First-principles data

compound & space group & case & functional & volume per atom [Å³/atom] & expt. \\
\hline
cubic SrNbO$_3$ & - & - & PBEsol & 13.0 & SrNbO3 (Pnma): volume 13.07 Å³/atom (diffraction) \\
wurtzite-derived ZnSiN$_2$ & - & - & PBEsol & 10.3 & - \\
NbSnS$_2$ & No. 194 & at 6 GPa & r2SCAN & 19.7 & NbSnS2 (P63/mmc) at ambient pressure: volume 20.78 Å³/atom (diffraction) \\
ordered Mg$_{0.5}$Zn$_{0.5}$O & No. 12 & +2% uniaxial strain along [001] & MACE-MPA-0 (machine-learned potential) & 10.0 & - \\
YAl$_7$N$_8$ & No. 123 & - & PBEsol & 9.3 & - \\
ordered Sb$_2$Se$_{1.5}$Te$_{1.5}$ & No. 6 & -2% uniaxial strain along [100] & PET-OMAD-S+D3(BJ) (machine-learned potential) & 27.1 & - \\
Ti4NbN5 & Immm & - & PBEsol & 9.6 & - \\
Bi$_8$Te$_9$ & No. 166 & +1% biaxial strain in the (0001) plane & r2SCAN+D3(BJ) & 35.2 & unstrained Bi8Te9 (R-3m): volume 34.02 Å³/atom (diffraction) \\
K$_2$OsCl$_4$Br$_2$ & No. 44 & at 1.5 GPa & PBE & 26.9 & - \\
SnCdS2 & P4mm & at 0.5 GPa & rev-vdW-DF2 & 23.9 & - \\
Mn$_2$NCl & No. 156 & spins alternating (11-20) planes & PBEsol & 13.5 & - \\
RuRhAl & No. 107 & - & PBEsol & 13.5 & - \\
GaAlAsSb & Pmm2 & +1% uniaxial strain along [100] & MACE-MPA-0 (machine-learned potential) & 26.7 & - \\
SrZrO$_3$ & No. 74 & - & rigid-ion Morse (force field) & 14.1 & SrZrO3 (Pnma): volume 13.79 Å³/atom (diffraction) \\
WS3 & P4/ncc & at 6 GPa & GFN1-xTB (tight binding) & 20.4 & - \\
ordered NaCl$_{0.8}$Br$_{0.2}$ & No. 166 & -1.2% biaxial strain in the (0001) plane & LDA & 21.2 & - \\